Calculated properties

r²SCAN+rVV10 run on Rh₃YB₂ (space group P6/mmm) finished: density = 8.94 g/cm³, cohesive energy = 6.51 eV/atom, states at Fermi level = 0.36 per eV per atom
r2SCAN run on SrRh2B2 (space group Fddd) finished: volume = 15.1 Å³/atom [measured: volume 15.02 Å³/atom (diffraction)]
HSE (33% exact exchange) defect energies in mass action run on solid solution of 45 mol% GaAs in GaSb, Zn-doped at a level of 10^17.8 cm⁻³, grown under hydrogen (10^−1 bar, 450 °C, anion share 0.5) and thermally annealed at 450 °C (remark: an upper limit) finished: log10 of the compensating charge per cm³ = 12
HSE06 run on Ca₂O₃H₂ (space group P-3m1) finished: calculated band gap = 5.65 eV
HSE06 run on SnNa₂Se₂ (space group Pnma) finished: calculated band gap = 1.73 eV
PBE run on IrPtBe2 (space group Fm-3m), (110) surface finished: work function = 5.11 eV
VASP (PBEsol) run on doped diamond (C) sample (dopant B, dopant density 10^19.3/cm³, growth temp. 1700 °C) finished: log10 of the holes per cm³ = 18.13, log10 of the solubility per cm³ = 20.32, supersaturation = -0.873 eV
r2SCAN run on tetragonal IrTi finished: magnetic moment = 0.00 μB/atom
Our DFT code (PBEsol) run on Si: the Si(001) surface with 1 Br, 1 Cl and 2 H added, structure d29f7f finished: energy from the start = -1.59 eV
PBE run on potarite (PdHg) (space group P4/mmm) finished: density = 14.16 g/cm³, energy above competing phases = -19 meV/atom, cohesive energy = 2.12 eV/atom, states at Fermi level = 0.26 per eV per atom [measured: density 15.09 g/cm³ (potarite, tetragonal, from X-ray cell)]
r2SCAN run on Al₅Ba₃ (space group P6₃/mmc), hydrogen interstitial (Hᵢ) finished: binding energy of one added H atom = 0.28 eV, volume that one added H atom takes up = 1.7 Å³, change of the cell's net moment with one H atom added = 0.00 μB
Our DFT code (r²SCAN, Freysoldt) run on gate stack of 5 nm HfO₂ on 2.6 nm SiO₂ with isolated Nb dopants in the HfO₂ finished: binding energy = 0.000 eV, memory window = 3.41 V, log10 of the retention time in s = 2.38, log10 of the erase time in s = -3.35